{"formula": "β-Co (001) surface", "case": "film thickness 15.6 Å", "xc": "EAM (force field)", "surface energy γ [J/m2]": 2.5, "experimental value": "Co (Fm-3m): mean surface energy = 2.282 J/m² (high temperature, near melting point)"}
{"formula": "ordered In₀.₅Ga₀.₅P₀.₅Sb₀.₅ (112̄0) surface", "sg": "R3m, #160", "case": "film thickness 4.2 Å", "xc": "PW91", "IP [eV]": 5.1}
{"formula": "HfSiO4", "sg": "P63mc", "case": "(10-10) surface, 5.1 Å film", "xc": "PBE", "EA [eV]": 3.0}
{"formula": "ordered In₀.₅Ga₀.₅Se", "case": "neutral vacancy on the Se sublattice (VSe) (next to 3 Ga) in a sheet, calculated in a cell of 48 atoms", "xc": "PBEsol", "IP [eV]": 5.4}
{"formula": "In₄NPAs₂", "sg": "P1, #1", "case": "Ge-on-N substitution (GeN), substituted fraction x = 1/4", "xc": "MACE-MPA-0 (machine-learned potential)", "substitutional energy [eV]": -0.5}
{"formula": "CuScSe₂ (110) surface", "sg": "I4̄2d, #122", "case": "film thickness 8.0 Å", "xc": "r2SCAN", "IP [eV]": 6.0}
{"formula": "BaCd2P2", "sg": "C2/m", "xc": "PBE", "calculated Eg [eV]": 0.9, "experimental value": "BaCd2P2 (P-3m1): band gap = 1.46 eV (powder, photoluminescence)"}
{"formula": "SnPt₂S₃Se₃", "sg": "P3m1, #156", "case": "neutral vacancy on the Pt sublattice (VPt) (next to 6 S), calculated in a cell of 36 atoms", "xc": "r2SCAN+D3(BJ)", "average outward displacement of the defect's nearest neighbors [angstrom]": 0.134, "largest host-atom relaxation distance [angstrom]": 0.466}